TaMo3S8 (Imm2, orthorhombic), +1.5% biaxial strain in the (010) plane by rev-vdW-DF2 -> density of states N(E) averaged over approximately EF ± 0.4 eV 0.276 states/eV per atom, total energy per atom referenced to zero strain 6.114 meV per atom, ⟨σ∥⟩ (tension positive) 3.754 GPa
Tl2O, freestanding sheet, -3% biaxial strain in its plane by DFT (PBEsol) -> electron affinity 4.4 eV
TaNbCN (Amm2), started as Pm by DFT (LDA) -> density of states N(E) averaged over approximately EF ± 0.4 eV 0.414 states/eV per atom
Fe3CoNi2 (P3m1, trigonal) by DFT (PBEsol) -> formation energy 0.1 eV/atom
PtAu (Pm-3m, cubic) by PET-MAD-S 1.6 (machine-learned potential) -> E − E(P-6m2) 58.05 meV per atom
Ti2SeTe3 (P3m1), on the lattice of Mo2SeTe3 by rev-vdW-DF2 -> density of states N(E) averaged over approximately EF ± 0.2 eV 0.741 states/eV per atom
C7Sn (P3m1) by DFT (PBEsol) -> formation energy 0.9 eV/atom
ordered Zr0.75Ti0.25Si (Pm, monoclinic), -3% uniaxial strain along [010], other dimensions held by optB86b-vdW -> calculated Eg 0.0 eV
hexagonal BN, -1.6% uniaxial strain along [11-20] by DFT (PBE) (remark: doubtful: the cell may not be fully relaxed) -> electron band mass 0.53 m0
ThCu2Sn2 (P4/nmm, tetragonal), -2% biaxial strain in the (001) plane by PET-OMat-S (machine-learned potential) -> total energy per atom referenced to zero strain 4.553 meV per atom, ⟨σ∥⟩ (tension positive) -1.839 GPa
ZrCoAs (F-43m, cubic) by TASK -> directionally averaged hole effective mass (harmonic mean) 1.186 m0
TiMoCoAl (F-43m) by RPBE -> density of states N(E) averaged over approximately EF ± 0.2 eV 1.042 states/eV per atom, average Fermi velocity 2.472 10⁵ m/s, spin polarization near the Fermi level -10.18 %, largest local magnetic moment (spin contribution) 1.455 μB
CaCuO2 (P4/mmm) by DFT (PBE) -> B0 120 GPa; vs lab value: bulk modulus = 96 GPa
Ge2SiN4 (Pm, monoclinic), +2% uniaxial strain along [010], other dimensions held by DFT (LDA) -> uniaxial stress (tension positive) 8.808 GPa
ScAlN2 (P3m1) by DFT (PBE) -> formation energy -1.4 eV/atom
NbCo2 (Fd-3m, cubic), +0.5% biaxial strain in the (111) plane by PET-OMat-S (machine-learned potential) -> total energy per atom referenced to zero strain 0.821 meV per atom, ⟨σ∥⟩ (tension positive) 2.016 GPa
CsCaI2Br (Pmmm, orthorhombic), +1% biaxial strain in the (001) plane by PET-OMat-S (machine-learned potential) -> total energy per atom referenced to zero strain 0.875 meV per atom, ⟨σ∥⟩ (tension positive) 0.311 GPa
ordered Sn0.5Ge0.5Se0.25S0.5Te0.25 (Pm, monoclinic) by rev-vdW-DF2 -> calculated minimum direct energy gap 0.562 eV
NaCl-type ScBi by DFT (PBE) -> B0 59 GPa
wurtzite InN (P63mc, hexagonal) by DFT (PBEsol) -> B0 136 GPa; vs lab value: bulk modulus = 125 GPa (wurtzite, X-ray diffraction)
PtNiGe (I-4m2) by DFT (LDA) (remark: doubtful: it includes the strain energy of another functional's geometry) -> formation energy -0.3 eV/atom
TaNbCo6 (P-6m2), +1.5% uniaxial strain along [11-20], other dimensions held by rSCAN -> calculated Eg 0.0 eV
CoTi (Pm-3m, cubic) by DFT (PBEsol) -> formation energy -0.4 eV/atom; vs lab value: formation enthalpy = -82.6 kJ/mol (298 K, direct synthesis calorimetry)
gamma-MoNi3, +1.5% shear strain between [010] and [001] by DFT (PBEsol) -> density of states N(E) averaged over approximately EF ± 0.2 eV 0.780 states/eV per atom, total energy per atom referenced to zero strain 0.870 meV per atom, shear stress σs 1.613 GPa